First-principles data

Q: What does GGA-PBEsol give for lautite (CuAsS) (+0.75% biaxial strain in the (001) plane)?
A: The unit cell dimension a is 11.35 angstrom, the b is 3.786 angstrom, the unit cell dimension c is 5.319 angstrom, the ρ_calc is 4.957 g/cc, the mean nearest-neighbour distance is 2.268 angstrom and the shortest S nearest-neighbour distance is 2.260 angstrom.
Experimentally, CuAsS (Pnma) has a = 11.356, b = 3.754, c = 5.453 Å (diffraction, on the paper's own axes). Experimentally, unstrained CuAsS (lautite, Pna21) has a density of 4.9 g/cm³.

Task: estimate the GGA-PBEsol result for wurtzite MgO (P63mc) (-0.8% uniaxial strain along [11-20]).
Answer: unit cell dimension a 3.298 angstrom, unit cell dimension c 5.044 angstrom, ρ_calc 2.831 g/cc, mean nearest-neighbour distance 1.972 angstrom, shortest O nearest-neighbour distance 1.972 angstrom and distance from O to its farthest first-shell neighbor 1.990 angstrom
Measurements on unstrained MgO (magnesia, Fm-3m) find a density of 3.58 g/cm³.

Q: What does GGA-PBE give for CdZnTe2 (P3m1) (-1% uniaxial strain along [11-20])?
A: The unit cell dimension a is 4.512 angstrom, the unit cell dimension c is 7.470 angstrom, the ρ_calc is 5.498 g/cc, the mean nearest-neighbour distance is 2.725 angstrom, the shortest Te nearest-neighbour distance is 2.680 angstrom and the distance from Te to its farthest first-shell neighbor is 2.854 angstrom.

Task: estimate the r²SCAN result for Ti4CrN5 (I4/m).
Answer: unit cell dimension a 6.680 angstrom, unit cell dimension c 4.228 angstrom, ρ_calc 5.519 g/cc and mean nearest-neighbour distance 2.093 angstrom

Task: estimate the GGA-PBE result for TaReMo2P4 (Pmm2) (+2% biaxial strain in the (001) plane).
Answer: unit cell dimension a 3.262 angstrom, b 3.320 angstrom, unit cell dimension c 11.16 angstrom, ρ_calc 9.387 g/cc, mean nearest-neighbour distance 2.481 angstrom and shortest P nearest-neighbour distance 2.468 angstrom

Task: estimate the GGA-PBE result for cesium strontium bromide (Pnma).
Answer: unit cell dimension a 8.552 angstrom, b 11.92 angstrom, unit cell dimension c 8.320 angstrom, ρ_calc 3.606 g/cc, mean nearest-neighbour distance 3.184 angstrom and shortest Cs nearest-neighbour distance 3.694 angstrom

Task: estimate the GGA-PBEsol result for Al8C3Si3 (C2/m).
Answer: unit cell dimension a 19.83 angstrom, b 3.299 angstrom, unit cell dimension c 6.733 angstrom, ρ_calc 2.581 g/cc, mean nearest-neighbour distance 2.095 angstrom and conventional unit-cell parameter β 100.9 degrees

Task: estimate the r²SCAN result for CdSc2S4 (I-4).
Answer: unit cell dimension a 5.741 angstrom, unit cell dimension c 11.43 angstrom, ρ_calc 2.914 g/cc and mean nearest-neighbour distance 2.464 angstrom

Task: estimate the rev-vdW-DF2 result for h-boron nitride (-1.6% uniaxial strain along [0001]).
Answer: unit cell dimension a 2.510 angstrom, unit cell dimension c 6.443 angstrom, ρ_calc 2.345 g/cc, mean nearest-neighbour distance 1.449 angstrom, shortest N nearest-neighbour distance 1.449 angstrom and distance from N to its farthest first-shell neighbor 1.449 angstrom
As measured, unstrained BN (P63/mmc) has a = 2.504, c = 6.66 Å. As measured, unstrained BN (hexagonal, P63/mmc) has a density of 2.2 g/cm³.

Task: estimate the GGA-PBE result for Ge4Si (C2/m).
Answer: unit cell dimension a 20.95 angstrom, b 4.033 angstrom, unit cell dimension c 5.700 angstrom, ρ_calc 4.567 g/cc, mean nearest-neighbour distance 2.445 angstrom and conventional unit-cell parameter β 105.8 degrees

Q: What does r²SCAN give for TaSi5C6 (P3m1)?
A: The unit cell dimension a is 3.119 angstrom, the unit cell dimension c is 15.64 angstrom, the ρ_calc is 4.957 g/cc, the mean nearest-neighbour distance is 1.908 angstrom, the shortest Si nearest-neighbour distance is 1.883 angstrom and the distance from Si to its farthest first-shell neighbor is 1.918 angstrom.

Task: estimate the rev-vdW-DF2 result for MnSnN2 (P3m1) (-1.5% biaxial strain in the (0001) plane).
Answer: unit cell dimension a 3.102 angstrom, unit cell dimension c 6.880 angstrom, ρ_calc 5.839 g/cc, mean nearest-neighbour distance 1.917 angstrom, shortest N nearest-neighbour distance 1.811 angstrom and distance from N to its farthest first-shell neighbor 1.854 angstrom

Task: estimate the PBE+D3(BJ) result for HfSnS2Te2 (P3m1) (+0.5% biaxial strain in the (0001) plane).
Answer: unit cell dimension a 3.812 angstrom, unit cell dimension c 12.63 angstrom, ρ_calc 6.441 g/cc, mean nearest-neighbour distance 2.694 angstrom, shortest Hf nearest-neighbour distance 2.543 angstrom and distance from Hf to its farthest first-shell neighbor 2.543 angstrom

Q: What does PBE+D3(BJ) give for InGaS2 (P-6m2)?
A: The unit cell dimension a is 3.728 angstrom, the unit cell dimension c is 15.71 angstrom, the ρ_calc is 4.365 g/cc and the mean nearest-neighbour distance is 2.441 angstrom.

Q: What does GGA-PBE give for Hf8O13 (R-3)?
A: The unit cell dimension a is 8.301 angstrom, the unit cell dimension c is 14.94 angstrom, the ρ_calc is 9.143 g/cc, the mean nearest-neighbour distance is 2.084 angstrom, the shortest Hf nearest-neighbour distance is 1.998 angstrom and the distance from Hf to its farthest first-shell neighbor is 2.241 angstrom.

Q: What does r²SCAN give for ZrC2O6 (C222) (at 1.5 GPa)?
A: The unit cell dimension a is 4.162 angstrom, the b is 9.428 angstrom, the unit cell dimension c is 5.583 angstrom, the ρ_calc is 3.202 g/cc, the mean nearest-neighbour distance is 1.430 angstrom and the mean C-site bond distance (CN = 4) is 1.383 angstrom.

Task: estimate the GGA-PBEsol result for In2Ga3As5 (R3m).
Answer: unit cell dimension a 4.125 angstrom, unit cell dimension c 50.67 angstrom, ρ_calc 5.426 g/cc, mean nearest-neighbour distance 2.486 angstrom, shortest In nearest-neighbour distance 2.579 angstrom and distance from In to its farthest first-shell neighbor 2.632 angstrom

Q: What does GGA-PBE give for Ga4AlAs4Sb (Imm2) (-3.6% uniaxial strain along [001])?
A: The unit cell dimension a is 4.183 angstrom, the b is 4.185 angstrom, the unit cell dimension c is 28.04 angstrom, the ρ_calc is 4.922 g/cc, the mean nearest-neighbour distance is 2.505 angstrom and the shortest Sb nearest-neighbour distance is 2.618 angstrom.

Q: What does r²SCAN give for W2CoPt (Pmm2) (at 2 GPa)?
A: The unit cell dimension a is 2.694 angstrom, the b is 4.363 angstrom, the unit cell dimension c is 4.805 angstrom, the ρ_calc is 18.28 g/cc, the mean nearest-neighbour distance is 2.678 angstrom and the shortest Co nearest-neighbour distance is 2.665 angstrom.

Q: What does GGA-PBEsol give for IrCoSi2 (P21) (+1.2% uniaxial strain along [001])?
A: The unit cell dimension a is 4.541 angstrom, the b is 4.575 angstrom, the unit cell dimension c is 4.634 angstrom, the ρ_calc is 10.60 g/cc, the mean nearest-neighbour distance is 2.360 angstrom and the shortest Ir nearest-neighbour distance is 2.388 angstrom.

Q: What does r²SCAN give for Hf6NbC4N3 (R3m)?
A: The unit cell dimension a is 3.246 angstrom, the unit cell dimension c is 55.26 angstrom, the ρ_calc is 12.39 g/cc and the mean nearest-neighbour distance is 2.263 angstrom.

Task: estimate the r²SCAN result for a nanosheet of TiSn2S3Se3.
Answer: unit cell dimension a 6.422 angstrom, mean nearest-neighbour distance 2.532 angstrom, vertical distance between the top and bottom atoms 2.945 angstrom, shortest S nearest-neighbour distance 2.397 angstrom and distance from S to its farthest first-shell neighbor 2.623 angstrom

Q: What does GGA-PBE give for La3MnNi3 (Cmcm)?
A: The unit cell dimension a is 4.173 angstrom, the b is 10.38 angstrom and the unit cell dimension c is 13.71 angstrom.

Q: What does GGA-PBE give for HfNbIr2O8 (C2/m) (+1% uniaxial strain along [001])?
A: The unit cell dimension a is 9.300 angstrom, the b is 6.391 angstrom, the unit cell dimension c is 4.733 angstrom, the ρ_calc is 9.254 g/cc, the mean nearest-neighbour distance is 2.021 angstrom and the shortest O nearest-neighbour distance is 2.000 angstrom.

Task: estimate the GGA-PBEsol result for HgCu3S4 (Pm) (at 4.5 GPa).
Answer: unit cell dimension a 6.271 angstrom, b 3.596 angstrom, unit cell dimension c 6.279 angstrom, ρ_calc 6.092 g/cc, mean nearest-neighbour distance 2.219 angstrom and mean Cu-site bond distance (CN = 4) 2.205 angstrom

Q: What does r²SCAN give for Co3Ni2Si10 (Immm)?
A: The unit cell dimension a is 3.764 angstrom, the b is 5.328 angstrom, the unit cell dimension c is 18.86 angstrom, the ρ_calc is 5.049 g/cc, the mean nearest-neighbour distance is 2.282 angstrom and the shortest Ni nearest-neighbour distance is 2.307 angstrom.

Task: estimate the r²SCAN result for PbBiSbTe4 (I-4m2) (at 2 GPa).
Answer: unit cell dimension a 6.211 angstrom, unit cell dimension c 12.45 angstrom, ρ_calc 7.252 g/cc, mean nearest-neighbour distance 3.081 angstrom, shortest Te nearest-neighbour distance 3.068 angstrom and distance from Te to its farthest first-shell neighbor 3.155 angstrom

Task: estimate the PBE+D3(BJ) result for PbFCl-type calcium hydride bromide (+2% biaxial strain in the (001) plane).
Answer: unit cell dimension a 3.901 angstrom, unit cell dimension c 7.441 angstrom, ρ_calc 3.549 g/cc, mean nearest-neighbour distance 2.554 angstrom, shortest Ca nearest-neighbour distance 2.317 angstrom and distance from Ca to its farthest first-shell neighbor 2.317 angstrom
Measurements on unstrained CaHBr (P4/nmm) find a = 3.858, c = 7.911 Å (diffraction). Measurements on unstrained CaHBr (PbFCl type, P4/nmm) find a density of 3.41 g/cm³.

Task: estimate the GGA-PBEsol result for Ba2SnTiO6 (Amm2) (-0.5% biaxial strain in the (001) plane).
Answer: unit cell dimension a 8.008 angstrom, b 5.752 angstrom, unit cell dimension c 5.824 angstrom, ρ_calc 6.652 g/cc, mean nearest-neighbour distance 2.117 angstrom and shortest Ti nearest-neighbour distance 1.853 angstrom

Task: estimate the GGA-PBEsol result for Pt4Ni2Ge3 (Amm2).
Answer: unit cell dimension a 3.257 angstrom, b 11.75 angstrom, unit cell dimension c 6.720 angstrom, ρ_calc 14.41 g/cc, mean nearest-neighbour distance 2.449 angstrom and shortest Ge nearest-neighbour distance 2.375 angstrom

Q: What does GGA-PBEsol give for 4H-Ge (P63/mmc) (+2% biaxial strain in the (0001) plane)?
A: The unit cell dimension a is 4.096 angstrom, the unit cell dimension c is 13.07 angstrom, the ρ_calc is 5.083 g/cc, the mean nearest-neighbour distance is 2.474 angstrom, the shortest Ge nearest-neighbour distance is 2.460 angstrom and the distance from Ge to its farthest first-shell neighbor is 2.494 angstrom.
When unstrained Ge (4-layer polytype, P63/mmc) is measured, a = 3.99, c = 13.107 Å (powder X-ray diffraction refinement). When unstrained Ge (α, Fd-3m) is measured, the density is 5.32 g/cm³.

Q: What does GGA-PBE give for Y6TaNbO14 (C2/m) (+1.5% biaxial strain in the (010) plane)?
A: The unit cell dimension a is 10.70 angstrom, the b is 7.359 angstrom, the unit cell dimension c is 7.621 angstrom, the ρ_calc is 5.709 g/cc, the mean nearest-neighbour distance is 2.106 angstrom and the shortest Y nearest-neighbour distance is 2.196 angstrom.